Computed values

According to r2SCAN+rVV10, the copper selenide Cu₃Se₄ (P3̄m1) has an E_f of -0.07 eV atom⁻¹.
At the HSE06 level, MgIn2SnO6 (R3) shows an E_f of -1.86 eV atom⁻¹.
According to r2SCAN, the Li-Pr-Zn-Al compound LiPrZn₂Al₂ (Cmmm) has a ρ(300 K) for 8 nm × 8 nm wire from r2SCAN of 45.7 uOhm cm.
According to r2SCAN+rVV10, the In-Sn-Bi compound InSnBi (P6₃/mmc) has a V/N of 28.6 A^3/atom.
According to PBEsol, a (101̄2)-oriented surface of TaC (tantalum carbide) (P6₃/mmc) has an electron work function of 3.87 eV. In experiments on TaC (Fm-3m), the work function is 3.7 eV (approximate, in vacuum).
According to r2SCANh, Cu5ZnPt2O8 (Immm) (remark: the magnetic order is undecided) has a maximum local magnetic moment of 0.71 μ_B, a spontaneous magnetization of 0.06 T and an energy change from FM to the most stable non-FM ordering of -13 meV per magnetic atom.
According to Boltzmann equation in r2SCAN+rVV10, HfAs2S2 (P-3m1) (remark: without scattering by electrons) has a lattice thermal conductivity anisotropy κ_max/κ_min at 300 K (dispersion-corrected r2SCAN) of 22.9, a lattice thermal conductivity along the least conductive direction at 300 K (BTE, r2SCAN) of 1.39 W/(m K) and a directionally averaged lattice thermal conductivity κL at 300 K from the r2SCAN phonon BTE of 21.61 W/(m K).
According to r2SCAN, Zr2Ga (I4/mcm) has an E_f of -0.53 eV atom⁻¹. Measurements on it find a formation enthalpy of -160 kJ/mol (give or take 0.022, by direct synthesis calorimetry).
At the r2SCAN level, the potassium uranium sulfide KUS₃ (P6₃/mmc) shows a bulk modulus of 31 GPa.
According to r2SCAN, from the optical spectrum, the uranium vanadium carbide U₂V₂C₃ (C2/m) has a ħω_p (Drude) of 2.06 eV.
According to r2SCAN with spin-orbit coupling, the lithium aluminum germanide LiAlGe₇ (P4̄3m) has a signed inversion gap at the r2SCAN level (positive if normal, negative if inverted) of 0.08 eV.
According to r2SCAN, a (101̄)-oriented surface of hafnium nickel germanide Hf₃NiGe₃ (C2/m) (no spin) has an electron work function of 3.84 eV.
At the r2SCAN+rVV10 level, wurtzite-derived zinc titanium nitride shows an E_f of -1.11 eV atom⁻¹.
According to r2SCAN+U, K4Cu6O5 (P-62c) has a density of 4.03 g/cm³ and an energy relative to competing phases of 15 meV atom⁻¹.
According to Boltzmann equation in r2SCAN, the zinc gold indium telluride Zn₂AuInTe₄ (Pmn2₁) has a coherence fraction κC/(κP + κC) at 300 K from r2SCAN BTE calculations of 13.16 %, a κL,max/κL,min at 300 K (r2SCAN, BTE) of 1.63, a lattice thermal conductivity along the least conductive direction at 300 K (BTE, r2SCAN) of 0.62 W/(m K), an average phonon broadening relative to mode frequency at 300 K from the BTE with the r2SCAN functional of 4.62 % and a directionally averaged lattice thermal conductivity κL at 300 K from the r2SCAN phonon BTE of 0.86 W/(m K).
According to r2SCAN, the (102) surface of Sr2ZnF2 (I4/mmm) has a surface energy σ of 0.45 J/m2.
According to HSE06, the cadmium zinc beryllium telluride Cd₂ZnBe₇Te₁₀ (P4̄m2) has a calculated band gap Eg of 2.29 eV.
According to r2SCAN, PbBi₄Ta₂O₁₁Te (Pmc2₁) has an E_f of -1.91 eV atom⁻¹.
At the r2SCAN level, the calcium cobalt boride CaCo₂B₂ (I4/mmm) shows a net spin moment of 0.00 Bohr magnetons per atom.
According to r2SCAN, Be₂SnGeP₄ (I4̄) has a bulk modulus of 84 GPa.
At the r2SCAN+rVV10 level, ordered GeSb₀.₅As₁.₅ (P3m1) shows a V/N of 25.8 A^3/atom.
At the HSE06 level, Be2GeO4 (Pc) shows a calculated minimum vertical gap between the valence and conduction bands of 6.08 eV.
At the r2SCAN level, K2SnNb3O8F (Cm) shows an elastic shear modulus of 79 GPa and an elastic modulus (E) of 203 GPa.
At the HSE06 level, the magnesium manganese sulfide MgMnS₂ (P4̄m2) shows a calculated band gap Eg of 4.07 eV.